Computed values

a learned potential, on a structure that the potential relaxed and DFT didn't predicts that tetragonal MgNi2P2 (space group I4/mmm) has a mean atomic volume of the structure optimised with a machine-learned potential and not with DFT of 13.13 Å³ per atom, a ΔE_f with both energy and relaxation from an ML potential instead of DFT of -0.587 eV per atom and a MLIP energy above competing phases (MLIP-relaxed structure, no DFT relaxation) of 31 meV atom⁻¹. a learned potential, on a structure that the potential relaxed and DFT didn't predicts that Bi2O3 (space group R-3) has a mean atomic volume of the structure optimised with a machine-learned potential and not with DFT of 17.95 Å³ per atom, a ΔE_f with both energy and relaxation from an ML potential instead of DFT of -1.140 eV per atom and a MLIP energy above competing phases (MLIP-relaxed structure, no DFT relaxation) of 42 meV atom⁻¹. When Bi2O3 (P-421c) is measured, the volume is 16.88 Å³/atom (diffraction). When Bi2O3 (P21/c) is measured, the formation enthalpy is -577 kJ/mol (298 K). a learned potential, on a structure that the potential relaxed and DFT didn't gives CaSi4O9 (space group Ama2) a mean atomic volume of the structure optimised with a machine-learned potential and not with DFT of 13.39 Å³ per atom, a ΔE_f with both energy and relaxation from an ML potential instead of DFT of -3.191 eV per atom and a MLIP energy above competing phases (MLIP-relaxed structure, no DFT relaxation) of 79 meV atom⁻¹. a learned potential, on a structure that the potential relaxed and DFT didn't gives orthorhombic TiRe4Si (space group Cmmm) a mean atomic volume of the structure optimised with a machine-learned potential and not with DFT of 14.62 Å³ per atom, a ΔE_f with both energy and relaxation from an ML potential instead of DFT of -0.028 eV per atom and a MLIP energy above competing phases (MLIP-relaxed structure, no DFT relaxation) of 325 meV atom⁻¹. a learned potential, on a structure that the potential relaxed and DFT didn't predicts that rhombohedral ZrTe (space group R-3m) has a mean atomic volume of the structure optimised with a machine-learned potential and not with DFT of 24.80 Å³ per atom, a ΔE_f with both energy and relaxation from an ML potential instead of DFT of -0.878 eV per atom and a MLIP energy above competing phases (MLIP-relaxed structure, no DFT relaxation) of 194 meV atom⁻¹. In the lab, ZrTe (P-6m2) shows a volume of 23.68 Å³/atom (diffraction). a learned potential, on a structure that the potential relaxed and DFT didn't predicts that Ti4Ge2N3 (space group P63/mmc) has a mean atomic volume of the structure optimised with a machine-learned potential and not with DFT of 11.81 Å³ per atom, a ΔE_f with both energy and relaxation from an ML potential instead of DFT of -1.294 eV per atom and a MLIP energy above competing phases (MLIP-relaxed structure, no DFT relaxation) of 47 meV atom⁻¹. a learned potential, on a structure that the potential relaxed and DFT didn't gives orthorhombic Sc2AlN (space group Cmcm) a mean atomic volume of the structure optimised with a machine-learned potential and not with DFT of 15.42 Å³ per atom, a ΔE_f with both energy and relaxation from an ML potential instead of DFT of -1.218 eV per atom and a MLIP energy above competing phases (MLIP-relaxed structure, no DFT relaxation) of 89 meV atom⁻¹. a learned potential, on a structure that the potential relaxed and DFT didn't gives rhombohedral ZnAlPS (space group R3m) a mean atomic volume of the structure optimised with a machine-learned potential and not with DFT of 19.93 Å³ per atom, a ΔE_f with both energy and relaxation from an ML potential instead of DFT of -0.902 eV per atom and a MLIP energy above competing phases (MLIP-relaxed structure, no DFT relaxation) of -5 meV atom⁻¹. a learned potential, on a structure that the potential relaxed and DFT didn't gives tetragonal LiNi4Sb2 (space group I4/mcm) a mean atomic volume of the structure optimised with a machine-learned potential and not with DFT of 15.39 Å³ per atom, a ΔE_f with both energy and relaxation from an ML potential instead of DFT of -0.278 eV per atom and a MLIP energy above competing phases (MLIP-relaxed structure, no DFT relaxation) of 69 meV atom⁻¹. a learned potential, on a structure that the potential relaxed and DFT didn't predicts that hexagonal ordered Mg0.5Cd0.5Zr6C3Te2 (space group P-6) has a mean atomic volume of the structure optimised with a machine-learned potential and not with DFT of 17.85 Å³ per atom, a ΔE_f with both energy and relaxation from an ML potential instead of DFT of -0.913 eV per atom and a MLIP energy above competing phases (MLIP-relaxed structure, no DFT relaxation) of 32 meV atom⁻¹. a learned potential, on a structure that the potential relaxed and DFT didn't gives cubic Ti6Os4Be13 (space group Im-3) a mean atomic volume of the structure optimised with a machine-learned potential and not with DFT of 11.79 Å³ per atom, a ΔE_f with both energy and relaxation from an ML potential instead of DFT of -0.065 eV per atom and a MLIP energy above competing phases (MLIP-relaxed structure, no DFT relaxation) of 422 meV atom⁻¹. a learned potential, on a structure that the potential relaxed and DFT didn't gives hexagonal CuW2N3 (space group P-6m2) a mean atomic volume of the structure optimised with a machine-learned potential and not with DFT of 10.70 Å³ per atom, a ΔE_f with both energy and relaxation from an ML potential instead of DFT of -0.283 eV per atom and a MLIP energy above competing phases (MLIP-relaxed structure, no DFT relaxation) of 30 meV atom⁻¹. a learned potential, on a structure that the potential relaxed and DFT didn't predicts that triclinic Y2Zr5O13 (space group P1) has a mean atomic volume of the structure optimised with a machine-learned potential and not with DFT of 11.86 Å³ per atom, a ΔE_f with both energy and relaxation from an ML potential instead of DFT of -3.881 eV per atom and a MLIP energy above competing phases (MLIP-relaxed structure, no DFT relaxation) of 6 meV atom⁻¹. a learned potential, on a structure that the potential relaxed and DFT didn't predicts that Ti2Ta2C3N (space group P3m1) has a mean atomic volume of the structure optimised with a machine-learned potential and not with DFT of 10.35 Å³ per atom, a ΔE_f with both energy and relaxation from an ML potential instead of DFT of -1.013 eV per atom and a MLIP energy above competing phases (MLIP-relaxed structure, no DFT relaxation) of 76 meV atom⁻¹. a learned potential, on a structure that the potential relaxed and DFT didn't gives monoclinic Na3Bi2O6 (space group P2) a mean atomic volume of the structure optimised with a machine-learned potential and not with DFT of 14.30 Å³ per atom, a ΔE_f with both energy and relaxation from an ML potential instead of DFT of -1.340 eV per atom and a MLIP energy above competing phases (MLIP-relaxed structure, no DFT relaxation) of 59 meV atom⁻¹. a learned potential, on a structure that the potential relaxed and DFT didn't gives CaMnCrO4 (space group P3) a mean atomic volume of the structure optimised with a machine-learned potential and not with DFT of 10.41 Å³ per atom, a ΔE_f with both energy and relaxation from an ML potential instead of DFT of -2.487 eV per atom and a MLIP energy above competing phases (MLIP-relaxed structure, no DFT relaxation) of 94 meV atom⁻¹. a learned potential, on a structure that the potential relaxed and DFT didn't predicts that monoclinic Ca7Cu8BeO16 (space group Pm) has a mean atomic volume of the structure optimised with a machine-learned potential and not with DFT of 11.47 Å³ per atom, a ΔE_f with both energy and relaxation from an ML potential instead of DFT of -1.938 eV per atom and a MLIP energy above competing phases (MLIP-relaxed structure, no DFT relaxation) of 87 meV atom⁻¹. a learned potential, on a structure that the potential relaxed and DFT didn't predicts that tetragonal HfTa3SbSe (space group P4mm) has a mean atomic volume of the structure optimised with a machine-learned potential and not with DFT of 19.80 Å³ per atom, a ΔE_f with both energy and relaxation from an ML potential instead of DFT of -0.524 eV per atom and a MLIP energy above competing phases (MLIP-relaxed structure, no DFT relaxation) of 82 meV atom⁻¹. a learned potential, on a structure that the potential relaxed and DFT didn't predicts that trigonal AgTa4Se8 (space group P-3m1) has a mean atomic volume of the structure optimised with a machine-learned potential and not with DFT of 21.95 Å³ per atom, a ΔE_f with both energy and relaxation from an ML potential instead of DFT of -0.862 eV per atom and a MLIP energy above competing phases (MLIP-relaxed structure, no DFT relaxation) of 17 meV atom⁻¹. a learned potential, on a structure that the potential relaxed and DFT didn't predicts that Cu4TeSe5 (space group Pmmn) has a mean atomic volume of the structure optimised with a machine-learned potential and not with DFT of 20.41 Å³ per atom, a ΔE_f with both energy and relaxation from an ML potential instead of DFT of -0.059 eV per atom and a MLIP energy above competing phases (MLIP-relaxed structure, no DFT relaxation) of 105 meV atom⁻¹. a learned potential, on a structure that the potential relaxed and DFT didn't gives orthorhombic IrPdInSn (space group Cmcm) a mean atomic volume of the structure optimised with a machine-learned potential and not with DFT of 17.67 Å³ per atom, a ΔE_f with both energy and relaxation from an ML potential instead of DFT of -0.351 eV per atom and a MLIP energy above competing phases (MLIP-relaxed structure, no DFT relaxation) of 99 meV atom⁻¹. a learned potential, on a structure that the potential relaxed and DFT didn't gives tetragonal Ba3PtTe4 (space group P4/mmm) a mean atomic volume of the structure optimised with a machine-learned potential and not with DFT of 33.56 Å³ per atom, a ΔE_f with both energy and relaxation from an ML potential instead of DFT of -1.425 eV per atom and a MLIP energy above competing phases (MLIP-relaxed structure, no DFT relaxation) of 226 meV atom⁻¹. a learned potential, on a structure that the potential relaxed and DFT didn't gives tetragonal Ba4Nb6O13 (space group I4/mmm) a mean atomic volume of the structure optimised with a machine-learned potential and not with DFT of 14.02 Å³ per atom, a ΔE_f with both energy and relaxation from an ML potential instead of DFT of -2.920 eV per atom and a MLIP energy above competing phases (MLIP-relaxed structure, no DFT relaxation) of 28 meV atom⁻¹. a learned potential, on a structure that the potential relaxed and DFT didn't gives trigonal Na2MgAl10O16F2 (space group P3m1) a mean atomic volume of the structure optimised with a machine-learned potential and not with DFT of 11.29 Å³ per atom, a ΔE_f with both energy and relaxation from an ML potential instead of DFT of -3.377 eV per atom and a MLIP energy above competing phases (MLIP-relaxed structure, no DFT relaxation) of 36 meV atom⁻¹.